Computed values

[DFT-PBEsol] zinc-blende-type ZnO alloyed with Na and Sc at cation fractions of 25% and 25%, respectively, stress-free, one quasi-random Zn24Na12Sc12O48 cell (remark: not checked against measurements): a-axis length = 4.722 angstrom
[r²SCAN+rVV10] perovskite-type CaTiO₃ in which lead replaces 4 of the calcium atoms in 8 formula units, one quasi-random cell, stress-free, space group P42mc, pseudocubic axes a ≤ b ≤ c (remark: not checked against measurements; functionals give different forms of the perovskite cell; one mode may be slightly unstable): unit-cell dimension a = 3.815 angstrom, b lattice parameter = 3.815 angstrom, unit-cell edge length c = 4.169 angstrom, V/Z = 60.68 Å³
[DFT (LDA)] layered hexagonal ZnS alloyed with Mg (41.7% of the cation sublattice), flat layers imposed, stress-free, one quasi-random Zn28Mg20S48 cell (remark: not checked against measurements): a-axis length = 4.050 angstrom, cell parameter c = 5.401 angstrom
[DFT-r2SCAN] Cu₃Sn [Pmmn], D0a structure, axes b < c < a: unit cell dimension a = 5.471 angstrom, b-axis lattice constant = 4.285 angstrom, cell parameter along the c axis = 4.781 angstrom; vs experimental value: a = 4.32, b = 5.49, c = 4.74 Å (diffraction, on the paper's own axes)
[DFT (LDA)] zinc-blende-type Al₀.₇₅Sc₀.₂₅N alloyed with Mg and Zr at cation fractions of 4.17% and 4.17%, respectively, stress-free, one quasi-random Al32Sc12Zr2Mg2N48 cell (remark: not checked against measurements): a-axis length = 4.495 angstrom
[DFT-r2SCAN] rs-AlN with 4.17 cation% Zn and 4.17 cation% Sn, stress-free, one quasi-random Al44Zn2Sn2N48 cell (remark: not checked against measurements): a-axis length = 4.081 angstrom
[DFT-r2SCAN] IrSi [Pnma], MnP-type structure, axes b < a < c: unit cell dimension a = 5.541 angstrom, b-axis lattice constant = 3.250 angstrom, cell parameter along the c axis = 6.270 angstrom; vs experimental value: a = 5.546 Å (powder, on the paper's own axes)
[DFT-PBEsol] planar-constrained hexagonal h-AlN with 4.17% of the cations replaced by B and 4.17% by Y, stress-free, one quasi-random Al44B2Y2N48 cell (remark: not checked against measurements): a-axis length = 3.293 angstrom, cell parameter c = 4.245 angstrom
[DFT (LDA)] planar-constrained hexagonal h-AlN with 25% of the cations replaced by Ca and 25% by Sn, stress-free, one quasi-random Al24Ca12Sn12N48 cell (remark: not checked against measurements): a-axis length = 3.545 angstrom, cell parameter c = 4.470 angstrom
[DFT-r2SCAN] wurtzite Zn0.67Mg0.33O with Ca on 16.7% of the cation sites, stress-free, one quasi-random Zn24Mg16Ca8O48 cell (remark: not checked against measurements): a-axis length = 3.349 angstrom, cell parameter c = 5.174 angstrom
[DFT-HSE06] wurtzite-structure GaN with 25% of its cation sites occupied by Cr, stress-free, one quasi-random Ga36Cr12N48 cell (remark: not checked against measurements; an electronic state is unsure): a-axis length = 3.214 angstrom, cell parameter c = 5.120 angstrom
[DFT (LDA)] ZnS in the layered hexagonal phase, with the layers constrained to be flat, stress-free: a-axis length = 3.906 angstrom, cell parameter c = 5.601 angstrom
[DFT-PBEsol] polar orthorhombic (Pca21) HfO2 with Tm on 6.25% of the cation sites and compensating vacancies on 1.56% of the O sites, stress-free, one quasi-random Hf30Tm2O63 cell (remark: not checked against measurements): a-axis length = 5.239 angstrom, unit-cell parameter b = 5.031 angstrom, cell parameter c = 5.068 angstrom
[DFT-r2SCAN] zinc-blende-type AlN alloyed with B and Gd at cation fractions of 12.5% and 12.5%, respectively, stress-free, one quasi-random Al36B6Gd6N48 cell (remark: not checked against measurements): a-axis length = 4.425 angstrom
[r²SCAN+rVV10] zinc-blende-type ZnO alloyed with Li and In at cation fractions of 16.7% and 16.7%, respectively, stress-free, one quasi-random Zn32Li8In8O48 cell (remark: not checked against measurements): a-axis length = 4.581 angstrom
[DFT-PBEsol] layered hexagonal (held flat) GaN with Mg on 8.33% of the cation sites and Ti on 8.33% of the cation sites, clamped to the wurtzite phase's (0001) plane at -2% biaxial strain, one quasi-random Ga40Mg4Ti4N48 cell (remark: not checked against measurements): a-axis length = 3.145 angstrom, cell parameter c = 5.157 angstrom
[DFT-PBEsol] perovskite-type LaLuO₃, (111) film at 0% biaxial strain, space group Pnma, pseudocubic axes a ≤ b ≤ c (remark: not checked against measurements): unit-cell dimension a = 4.116 angstrom, b lattice parameter = 4.116 angstrom, unit-cell edge length c = 4.159 angstrom, V/Z = 70.47 Å³, mean metal–anion–metal bridging angle between octahedra = 142.5 °, maximum deviation of the cell angles from 90° = 0.6 °
[DFT-PBEsol] planar-constrained hexagonal h-GaN with 8.33% of the cations replaced by Mg and 8.33% by Zr, clamped to the wurtzite phase's (0001) plane at 0% biaxial strain, one quasi-random Ga40Mg4Zr4N48 cell (remark: not checked against measurements): a-axis length = 3.237 angstrom, cell parameter c = 4.978 angstrom
[DFT-PBEsol] ZrO₂:(Sc,W) in the polar Pca2₁ phase, on 6.25% and 3.12% of cation sites respectively, stress-free, one quasi-random Zr29Sc2WO64 cell (remark: not checked against measurements): a-axis length = 5.251 angstrom, unit-cell parameter b = 5.039 angstrom, cell parameter c = 5.064 angstrom
[r²SCAN+rVV10] rs-GaN with 4.17 cation% Mg and 2.08 cation% Ta, stress-free, one quasi-random Ga45Mg2TaN48 cell (remark: not checked against measurements): a-axis length = 4.222 angstrom
[r²SCAN+rVV10] layered hexagonal (held flat) AlN with B on 4.17% of the cation sites and Lu on 4.17% of the cation sites, stress-free, one quasi-random Al44B2Lu2N48 cell (remark: not checked against measurements): a-axis length = 3.276 angstrom, cell parameter c = 4.233 angstrom
[r²SCAN+rVV10] perovskite CaTiO3 with 1 Bi for Ca and 1 Na for Ca in 8 formula units, lowest arrangement found, stress-free, space group Pm, pseudocubic axes a ≤ b ≤ c (remark: not checked against measurements): unit-cell dimension a = 3.809 angstrom, b lattice parameter = 3.816 angstrom, unit-cell edge length c = 3.829 angstrom, V/Z = 55.63 Å³
[r²SCAN+rVV10] zinc-blende-type AlN alloyed with Mg and Mo at cation fractions of 6.25% and 2.08%, respectively, stress-free, one quasi-random Al44Mg3MoN48 cell (remark: not checked against measurements): a-axis length = 4.393 angstrom
[DFT-PBEsol] rutile TiO2 with 3 Ta for Ti and 1 Li for Ti in 16 formula units, lowest arrangement found, stress-free, space group Cm, the ideal rutile cell's axes a ≤ b (remark: not checked against measurements; the rutile cell can't hold a distortion that may lower it): unit-cell dimension a = 4.635 angstrom, b lattice parameter = 4.635 angstrom, unit-cell edge length c = 2.963 angstrom, V/Z = 31.83 Å³
[DFT (LDA)] zinc-blende-type GaN alloyed with Ca and Nb at cation fractions of 25% and 12.5%, respectively, stress-free, one quasi-random Ga30Ca12Nb6N48 cell (remark: not checked against measurements): a-axis length = 4.668 angstrom